Simulation summary

With revTPSS, we obtain for CdZnSeTe (space group P3m1) a calculated largest spacing between adjacent energy levels near the Fermi level of 0.257 eV and a calculated energy separation between the highest filled and lowest empty states of 0.257 eV.
Experiment gives Zn0.6Mg0.4O (alloy, wurtzite, P63mc) an optical gap of 4.35 eV (film, 298 K, direct-gap plot, excitonic edge, barrier layer, optical transmittance). With hybrid DFT (HSE06), we obtain for Zn-site Ni (site 2 of 2) in Mg2Zn3O5 (space group Imm2) (1 in 9) (remark: doubtful) a calculated largest spacing between adjacent energy levels near the Fermi level of 2.674 eV.
With r2SCAN+D3(BJ)-ATM, we obtain for a neutral Zn-on-Cd antisite in ZnCdTi2O6 (space group R3) (40-atom cell) a calculated largest spacing between adjacent energy levels near the Fermi level of 3.560 eV and a calculated energy separation between the highest filled and lowest empty states of 3.560 eV.
With HSE06@PBE, we obtain for a neutral Se vacancy (site 4 of 7) in W4SSe7 (space group P3m1) (36-atom cell) a calculated largest spacing between adjacent energy levels near the Fermi level of 1.242 eV and a calculated energy separation between the highest filled and lowest empty states of 1.242 eV.
Calculations on S-site As in Zn2SSe (space group P3m1) (under +1% of biaxial strain in the (0001) plane, 1 in 9) with DFT (r2SCAN) yield a calculated largest spacing between adjacent energy levels near the Fermi level of 1.836 eV and a calculated energy separation between the highest filled and lowest empty states of 0.000 eV.
Calculations on a neutral vacant O site (site 3 of 4) in SiGe3O8 (space group C2) (24-atom cell) with mBJ yield a calculated largest spacing between adjacent energy levels near the Fermi level of 6.183 eV and a calculated energy separation between the highest filled and lowest empty states of 6.183 eV.
Experiment gives Mg0.5Zn0.5O (alloy) a band gap of 4.5 eV (film, metastable solid solution). With HSE06+D3(BJ), we obtain for a neutral vacant O site (next to 2 Mg and 4 Zn) in MgZnO2 (space group P4/mmm) (32-atom cell) a calculated largest spacing between adjacent energy levels near the Fermi level of 2.946 eV and a calculated energy separation between the highest filled and lowest empty states of 2.946 eV.
Calculations on a neutral S vacancy (site 5 of 8) in Al4GeSiS10 (space group Pmn21) (32-atom cell) with PBE+D3 yield a calculated largest spacing between adjacent energy levels near the Fermi level of 1.563 eV and a calculated energy separation between the highest filled and lowest empty states of 1.563 eV.
When NiWO4 (P2/c) is measured, the band gap is 3.0 eV (monoclinic wolframite, powder, 300 K, optical absorption) and the ordered moment is 2.25 μB (for Ni, by neutron diffraction, on a single crystal). With hybrid DFT (HSE06), we obtain for NiWO4 (space group P2/c) (remark: not the ground state) a calculated largest spacing between adjacent energy levels near the Fermi level of 3.332 eV, a calculated energy separation between the highest filled and lowest empty states of 3.332 eV and a highest spin moment of any atom of 1.729 μ_B.
Calculations on Cd3SSe2 (space group P3m1) with WC yield a calculated largest spacing between adjacent energy levels near the Fermi level of 0.705 eV and a calculated energy separation between the highest filled and lowest empty states of 0.705 eV.
Calculations on O-site N (site 2 of 3) in thortveitite-type Cd2As2O7 (1 in 21) with HSE06@PBE (remark: doubtful) yield a calculated largest spacing between adjacent energy levels near the Fermi level of 2.079 eV.
As measured, undoped Ag2O (Pn-3m) has a band gap of 1.2 eV (300 K). Calculations on O-site F in cubic Ag2O (25% F) with DFT-PBE yield a calculated largest spacing between adjacent energy levels near the Fermi level of 0.467 eV and a calculated energy separation between the highest filled and lowest empty states of 0.000 eV.
With HSE06@PBE, we obtain for a neutral Nb-on-Ta antisite (site 3 of 3) in Ta3NbO10 (space group Pm) (28-atom cell) a calculated largest spacing between adjacent energy levels near the Fermi level of 3.678 eV and a calculated energy separation between the highest filled and lowest empty states of 3.678 eV.
Calculations on InAl5Sb6 (space group P2) with PBEsol+D3 yield a calculated largest spacing between adjacent energy levels near the Fermi level of 1.055 eV and a calculated energy separation between the highest filled and lowest empty states of 1.055 eV.
With DFT (r2SCAN), we obtain for a neutral vacant Al site (site 3 of 4) in GaAl2Sb3 (space group P3m1) (36-atom cell) a calculated largest spacing between adjacent energy levels near the Fermi level of 0.220 eV and a calculated energy separation between the highest filled and lowest empty states of 0.000 eV.
With DFT-PBE, we obtain for Si-site Al in GeSiO4 (space group C2) (12.5% Al) a calculated largest spacing between adjacent energy levels near the Fermi level of 4.098 eV and a calculated energy separation between the highest filled and lowest empty states of 0.043 eV.